DFT results

We ran r2SCAN on In4N3P (Cm, No. 8) (ε_biax = +0.8% in the (001) plane) and found that its longest P–neighbour distance in the first coordination sphere is 2.481 Å and its relative change in the (001) interplanar spacing is -0.732 %.

When Sc2SeTe2 (R-3m, No. 166) is calculated with optB88-vdW, the volume is 28.1 Å³/atom.

We ran PBEsol on La6Bi3PSe2 (C2/m) and found that its volume is 31.0 Å³/atom.

When Sc2Se3 (Immm, No. 71) is calculated with PBEsol, the volume is 31.1 Å³/atom.

We ran r2SCAN on Ba2UCrO6 (P4/mmm, No. 123) (ordered P4/mmm structure with 33% unlike-atom pairs) and found that its magnetic moment is 0.40 μB/atom.

We ran r2SCAN on BaNb5O8 (P4/m, No. 83) (ε_biax = +0.75% in the (001) plane) and found that its unit-cell edge length a is 6.672 Å, its unit-cell parameter c is 4.110 Å, its calculated density is 6.623 g/cm3, its nearest-neighbor distance averaged over all atoms is 2.135 Å, its shortest O–neighbor distance in the first coordination shell is 2.058 Å and its longest O–neighbour distance in the first coordination sphere is 2.180 Å.

When Sr2SnS3 (C2/c) is calculated with PBEsol (remark: doubtful), the direction-averaged hole mass mh (harmonic mean) is 0.451 mₑ.

As measured, C3H8ClNO4 (P21/c) at ambient pressure has a volume of 9.71 Å³/atom (293 K, diffraction). We ran rVV10 on C3H8ClNO4 (P21/c, No. 14) (external pressure of 2 GPa) and found that its volume is 8.3 Å³/atom.

We ran PET-OMAD-S (machine-learned potential) on Na2Cd2AsP (P-4m2, No. 115) and found that its volume is 22.2 Å³/atom.

We ran HSE06 on La2OsRhSi4 (Amm2, No. 38) and found that its average DOS within approximately ±0.2 eV of the Fermi level is 0.300 states/eV per atom.

We ran B3PW91 on C18H18Cl2N2O2 (P-1, No. 2) (ε_biax = -1% in the (010) plane) and found that its theoretical band gap is 4.28 eV.

We ran PBEsol on Hg3Cu7 (C2/m) and found that its theoretical band gap is 0.00 eV.

We ran rSCAN on chalcopyrite LiGaTe2 (I-42d, No. 122) (remark: doubtful) and found that its average electron effective mass is 0.54 mₑ.

We ran MS-PBEl on Sc5Sb (Cmmm, No. 65) and found that its average DOS within approximately ±0.2 eV of the Fermi level is 1.504 states/eV per atom.

We ran PET-OMat-S (machine-learned potential) on SrPt2B2 (Fddd) and found that its E_form is -0.50 eV atom⁻¹.

We ran r2SCAN on Cd4SSe2Te (P4/mmm, No. 123) (external pressure of 1.5 GPa) and found that its unit-cell edge length a is 4.047 Å, its unit-cell parameter c is 11.37 Å, its calculated density is 6.843 g/cm3, its nearest-neighbor distance averaged over all atoms is 2.735 Å, its shortest Te–neighbor distance in the first coordination shell is 2.861 Å and its longest Te–neighbour distance in the first coordination sphere is 3.045 Å.

We ran r2SCAN on VRu5ZrN7 (R3m, No. 160) and found that its E_form is 0.00 eV atom⁻¹.

When MgAg2ZrSe4 (I-4, No. 82) (+3.6% (001) biaxial strain, out-of-plane dimension fixed) is calculated with AM05, the direction-averaged hole mass mh (harmonic mean) is 1.146 mₑ.

When Mg3YTe4 (Cmmm, No. 65) is calculated with PBEsol, the volume is 26.9 Å³/atom.

We ran TM on TiNi2Al5 (Cm) (remark: doubtful: it includes the strain energy of another functional's geometry) and found that its E_form is -0.34 eV atom⁻¹.

When Ta2W5 (R-3m, No. 166) is calculated with OFR2, the volume is 16.2 Å³/atom.

When SbScO3 (R3m, No. 160) is calculated with HSE06, the E_form is -2.49 eV atom⁻¹.

We ran PBEsol on In3GaP4 (Amm2) and found that its lowest q = 0 optical phonon frequency ν_opt (minus sign if imaginary) is 51.43 1/cm.

When SrCoPdO6 (P-31c, No. 163) is calculated with r2SCAN, the E_form is -1.20 eV atom⁻¹.